{"formula": "HfRh₂Sc", "sg": "#225", "xc": "G0W0 from r2SCAN", "lifetime of electrons at 2 eV by G0W0 [fs]": 5.4, "inelastic mean free path of electrons at 2 eV by G0W0 [nm]": 1.9, "inelastic mean free path of electrons at 5 eV by G0W0 [nm]": 0.6, "lifetime of holes at 2 eV by G0W0 [fs]": 7.4, "inelastic mean free path of holes at 2 eV by G0W0 [nm]": 3.6}
{"formula": "Be₂S₃Zn", "sg": "#9", "xc": "DFT (r2SCAN)", "density [g/cm³]": 3.11, "energy above competing phases [meV/atom]": 17, "cohesive energy [eV/atom]": 4.11}
{"formula": "clinopyroxene CaGe₂O₆Zn", "xc": "r2SCAN with independent particles and HSE06's gap, at long wavelengths", "long-wave birefringence by independent particles": 0.044, "long-wave refractive index by independent particles": 1.79}
{"formula": "AsRhSb", "sg": "#14", "xc": "ensemble Monte Carlo (on r2SCAN's valleys corrected by HSE06)", "drift velocity of electrons at 100 kV/cm [10⁷ cm/s]": 0.55}
{"formula": "LaMoO₃", "sg": "#62", "xc": "r2SCAN+U+rVV10", "share of the heat-carrying phonons' scattering that is by four-phonon collisions at 300 K by the Boltzmann equation in r2SCAN+U [%]": 7.0, "free path beyond which half of the heat is carried at 300 K by the Boltzmann equation in r2SCAN+U [nm]": 44.5}
{"formula": "GeN₂Zr₃", "sg": "#194", "xc": "DFT (r2SCAN)", "net magnetic moment [μB per atom]": 0.0}
{"formula": "Ba₄CaSr₈", "sg": "#166", "xc": "DFT (LDA)", "density [g/cm³]": 3.37, "energy above competing phases [meV/atom]": 11, "states at Fermi level [per eV per atom]": 1.36}
{"formula": "Fe₃ScSi₂", "sg": "#191", "xc": "DFT (r2SCAN)", "theoretical band gap [eV]": 0.0}
{"formula": "Ag₂S₃SnTeZn", "sg": "#1", "case": "temperature: 300", "xc": "DFT (r2SCAN)", "lattice thermal conductivity along c at 300 K by the Boltzmann equation in r2SCAN [W/(m K)]": 0.67}
{"formula": "GeTe₄Zr", "sg": "#36", "xc": "r2SCAN+rVV10", "lattice thermal conductivity in its best direction at 300 K by the Boltzmann equation in r2SCAN [W/(m K)]": 7.44}
{"formula": "Al₅Bi₃O₁₂", "sg": "#230", "xc": "r2SCAN, at 300 K with vibrations", "volume at 300 K with vibrations by r2SCAN [Å³ per atom]": 11.71}
{"formula": "BPt", "sg": "#166", "case": "(011̄2) surface", "xc": "r2SCAN+D4", "surface energy [J/m²]": 1.8}
{"formula": "CrMgO₁₂P₃Ti", "sg": "#161", "xc": "r2SCAN+U", "bulk modulus [GPa]": 142}
{"formula": "Cu2CdSnTe2Se2", "sg": "Fmm2", "xc": "HSEsol", "volume [Å³ per atom]": 27}
{"formula": "ordered Hg₀.₂₅Zn₀.₇₅Se", "sg": "#31", "xc": "derived from AMSET without the carriers' screening of phonons (r2SCAN's bands fitted to HSE06's, with spin-orbit coupling), and from the phonons' Boltzmann equation (r2SCAN)", "peak figure of merit with holes at 600 K for the lattice scaled from 300 K": 0.27}
{"formula": "As₂OSr₄", "sg": "#139", "xc": "ensemble Monte Carlo (on r2SCAN's valleys corrected by HSE06)", "mean velocity of electrons over their first 50 nm at 20 kV/cm [10⁷ cm/s]": 0.23, "drift velocity of electrons at 20 kV/cm [10⁷ cm/s]": 0.242}
{"formula": "CaFe2O4-type O₄SrY₂", "xc": "DFT (r2SCAN)", "density [g/cm³]": 5.34, "energy above competing phases [meV/atom]": -11, "cohesive energy [eV/atom]": 6.67, "experiment": "density 5.28 g/cm³ (ceramic, 298 K, bulk density of sintered sample, 98.8% dense)"}
{"formula": "ScB12", "sg": "Fm-3m", "xc": "DFT (r2SCAN)", "volume [Å³ per atom]": 8, "experiment": "volume 7.80 Å³/atom (diffraction)"}
{"formula": "Gd2W2O9", "sg": "P21/c", "xc": "DFT (r2SCAN)", "bulk modulus [GPa]": 132}
{"formula": "MgPtO3", "sg": "R3c", "xc": "DFT (r2SCAN)", "volume [Å³ per atom]": 10}
{"formula": "Nb₂TaTe₈V", "sg": "#160", "xc": "DFT (r2SCAN)", "mean ε2 of the transitions between bands from 800 to 2500 nm": 7.0, "mean absorption of a small sphere in water from 700 to 1350 nm [μm² per μm³]": 3.5, "mean absorption of a small sphere in water from 400 to 700 nm [μm² per μm³]": 7.4}
{"formula": "CuMgGaSe3", "sg": "Cm", "xc": "hybrid DFT (HSE06)", "theoretical least direct gap [eV]": 1.39, "theoretical band gap with spin-orbit coupling [eV]": 1.37}
{"formula": "Fe₂Mn₅", "sg": "#15", "case": "(1 0 0) surface", "xc": "DFT (r2SCAN)", "surface energy [J/m²]": 1.9}
{"formula": "two-layer pseudowollastonite (CaSiO3)", "sg": "C2/c", "case": "temperature: 300, mass of: Ca, mass: 87.6", "xc": "Boltzmann equation in PET-MAD, on a structure that the potential relaxed and DFT didn't, with Ca's mass set to 87.6", "share of the lattice thermal conductivity that is tunnelling between modes at 300 K by the Boltzmann equation in a learned potential, with one element's mass changed [%]": 44.98, "share of the heat-carrying phonons' scattering that is by four-phonon collisions at 300 K by the Boltzmann equation in a learned potential, with one element's mass changed [%]": 10.8, "free path beyond which half of the heat is carried at 300 K by the Boltzmann equation in a learned potential, with one element's mass changed [nm]": 6.2, "lattice thermal conductivity along a at 300 K by the Boltzmann equation in a learned potential, with one element's mass changed [W/(m K)]": 1.18, "lattice thermal conductivity along b at 300 K by the Boltzmann equation in a learned potential, with one element's mass changed [W/(m K)]": 1.08, "lattice thermal conductivity along c at 300 K by the Boltzmann equation in a learned potential, with one element's mass changed [W/(m K)]": 1.30}
{"formula": "NPr₂", "sg": "#164", "case": "(101̄3) surface", "xc": "DFT (r2SCAN)", "remark": "perhaps lowered by a distortion", "surface energy [J/m²]": 0.9}
{"formula": "In₂Se₄Te", "sg": "#12", "xc": "r2SCAN+rVV10", "bulk modulus [GPa]": 22}
{"formula": "CoCu₃Y₄", "sg": "#6", "case": "(1 0 0) surface", "xc": "DFT (r2SCAN)", "surface energy [J/m²]": 1.3}
{"formula": "CrZn₅", "sg": "#65", "case": "(1 3 1) surface", "xc": "DFT (r2SCAN)", "surface energy [J/m²]": 0.9}
{"formula": "ClCoSe", "sg": "#12", "xc": "hybrid DFT (HSE06)", "theoretical least direct gap [eV]": 2.43}
{"formula": "As₂Hf₂O₉", "sg": "#12", "case": "temperature: 300, mass of: Hf, mass: 47.9", "xc": "Boltzmann equation in the hybrid HSE06, with Hf's mass set to 47.9", "mean lattice thermal conductivity at 300 K by the Boltzmann equation in HSE06, with one element's mass changed [W/(m K)]": 5.51, "lattice thermal conductivity in its best direction at 300 K by the Boltzmann equation in HSE06, with one element's mass changed [W/(m K)]": 7.92, "lattice thermal conductivity in its worst direction at 300 K by the Boltzmann equation in HSE06, with one element's mass changed [W/(m K)]": 3.79, "ratio of the best direction's lattice thermal conductivity to the worst's at 300 K by the Boltzmann equation in HSE06, with one element's mass changed": 2.09, "mean lattice thermal conductivity with one isotope of each element at 300 K by the Boltzmann equation in HSE06, with one element's mass changed [W/(m K)]": 5.51, "mean width of the phonons, as a share of their frequency, at 300 K by the Boltzmann equation in HSE06, with one element's mass changed [%]": 2.19}
{"formula": "In₂O₅Sr₂", "sg": "#57", "xc": "DFT (r2SCAN)", "volume [Å³ per atom]": 16, "experiment": "In2O5Sr2 (Ima2): volume 15.46 Å³/atom (diffraction)"}
{"formula": "zinc-blende ZnSe", "sg": "F-43m", "xc": "DFT (r2SCAN)", "shear modulus [GPa]": 30, "Young's modulus [GPa]": 78, "experiment": "shear modulus 28.9 GPa (polycrystal, ultrasonic pulse-echo overlap), Young's modulus 71 GPa (Kodak Irtran 4)"}